{"compound": "orthorhombic ordered CuIn₀.₅Al₀.₅O₂", "space_group": "Pmma, #51", "method": "r2SCAN", "lattice constant a [Å]": 11.40, "lattice constant b [Å]": 3.058, "lattice constant c [Å]": 5.413}
{"compound": "monoclinic Ti₄Ta₂C₅", "space_group": "C2/m, #12", "method": "v2-sregTM", "density of states within about 0.4 eV of the Fermi level [states/eV per atom]": 0.324}
{"compound": "orthorhombic stannous telluride (SnTe)", "space_group": "Pnma, #62", "system": "aluminum substituting for tin, 1 in 16", "method": "r2SCAN+rVV10", "substitution energy [eV]": 0.61}
{"compound": "orthorhombic HfZr₅Sn₂Ge", "space_group": "Amm2, #38", "method": "PBEsol", "computed band gap [eV]": 0.00}
{"compound": "In3P2Sb", "space_group": "I-4m2", "method": "LDA", "volume [Å³/atom]": 27.7}
{"compound": "tetragonal ordered KCaAs₀.₇₅P₀.₂₅", "space_group": "I4mm, #107", "method": "r2SCAN", "volume [Å³/atom]": 32.9}
{"compound": "tetragonal germanium (Ge)", "space_group": "P4₃2₁2, #96", "method": "LC-ωPBE", "computed widest gap near the Fermi level [eV]": 5.559, "computed gap between filled and empty levels [eV]": 5.559}
{"compound": "tetragonal HgInCl", "space_group": "I4/mmm, #139", "system": "lead substituting for indium, 1 in 10", "method": "rVV10", "substitution energy [eV]": 0.50}
{"compound": "TaWMoSe6", "space_group": "Cm", "system": "neutral Se vacancy (site 1 of 6), 27-atom cell, from the pure elements", "method": "PET-MAD-S 1.6 (machine-learned potential)", "remark": "doubtful: it includes the strain energy of another functional's geometry", "defect formation energy [eV]": 3.14}
{"compound": "(100)-oriented tetragonal Ni₃Ge surface", "space_group": "I4/mmm, #139", "system": "7.2 Å film", "method": "SCAN+rVV10", "density of states within about 0.2 eV of the Fermi level [states/eV per atom]": 1.136}
{"compound": "Ti4RuNi3Si4", "space_group": "Pm", "system": "neutral Si-on-Ti antisite (site 2 of 4), 24-atom cell, from the pure elements", "method": "LDA", "remark": "doubtful: it includes the strain energy of another functional's geometry", "defect formation energy [eV]": 2.29}
{"compound": "monoclinic Zr₃Si₂Ge", "space_group": "C2/c, #15", "method": "TPSS", "density of states within about 0.4 eV of the Fermi level [states/eV per atom]": 0.356}
{"compound": "(11-20)-oriented hexagonal SrAl₂As₂ surface", "space_group": "P6₃/mmc, #194", "system": "8.0 Å film", "method": "PBEsol+D3(BJ)", "remark": "doubtful: it includes the strain energy of another functional's geometry", "surface energy [J/m2]": 1.11}
{"compound": "monoclinic ZrTi₂TaN₄", "space_group": "P2/m, #10", "system": "oxygen substituting for nitrogen (next to 2 Ta, 3 Ti and 1 Zr), 1 in 16", "method": "BEEF-vdW", "density of states within about 0.4 eV of the Fermi level [states/eV per atom]": 0.406}
{"compound": "TiNbCo4Ag2", "space_group": "P-4m2", "system": "neutral Ti vacancy, 32-atom cell", "method": "r2SCAN", "remark": "doubtful", "density of states within about 0.4 eV of the Fermi level [states/eV per atom]": 0.682, "spin polarisation near the Fermi level [%]": -36.39, "net spin moment of the cell [μB]": 6.849, "largest spin moment on one atom [μB]": 1.463}
{"compound": "(311)-oriented L12 Ni₃Fe surface", "space_group": "Pm-3m, #221", "system": "5.3 Å film", "method": "optPBE-vdW", "net moment [μB/atom]": 1.22}
{"compound": "monoclinic silver chromium thiophosphate (AgCrP₂S₆)", "space_group": "P2/c, #13", "method": "r2SCAN+rVV10", "remark": "not the ground state", "computed widest gap near the Fermi level [eV]": 1.232, "computed gap between filled and empty levels [eV]": 1.232, "observed": "optical gap = 1.32 eV (300 K, absorption onset from transmission and reflection)"}
{"compound": "tetragonal MgAg₂SiS₄", "space_group": "I-42m, #121", "system": "neutral silver on the magnesium site, 32-atom cell", "method": "r2SCAN", "mean outward shift of the defect site's first shell of neighbours [Å]": 0.026, "largest shift of a host atom [Å]": 0.028}
{"compound": "BaCa3Ge2", "space_group": "Pmc21", "system": "(110) surface, 4.3 Å film", "method": "HSE06", "surface energy [J/m2]": 0.65}
{"compound": "(100)-oriented tetragonal ZrMnPt₂ surface", "space_group": "I4/mmm, #139", "system": "6.0 Å film", "method": "r2SCAN", "density of states within about 0.2 eV of the Fermi level [states/eV per atom]": 0.710, "spin polarisation near the Fermi level [%]": -9.43, "largest spin moment on one atom [μB]": 4.587}
{"compound": "hexagonal BaCu₂Al₃", "space_group": "P6/mmm, #191", "method": "r2SCAN+rVV10", "density of states within about 0.4 eV of the Fermi level [states/eV per atom]": 0.343}
{"compound": "(11-20)-oriented trigonal ordered Ga₀.₂₅Al₀.₇₅As₀.₅Sb₀.₅ surface", "space_group": "P3m1, #156", "system": "4.2 Å film", "method": "LDA", "remark": "doubtful: it includes the strain energy of another functional's geometry", "surface energy [J/m2]": 0.61}
{"compound": "orthorhombic astatine (At)", "space_group": "Cmce, #64", "system": "2D form, 4 layers", "method": "HSE12s", "ionization energy [eV]": 6.14}
{"compound": "La4CuO7", "space_group": "C2/m", "system": "Ba substituting for La (8-fold site), 1 in 12", "method": "PBEsol", "density of states within about 0.4 eV of the Fermi level [states/eV per atom]": 0.103}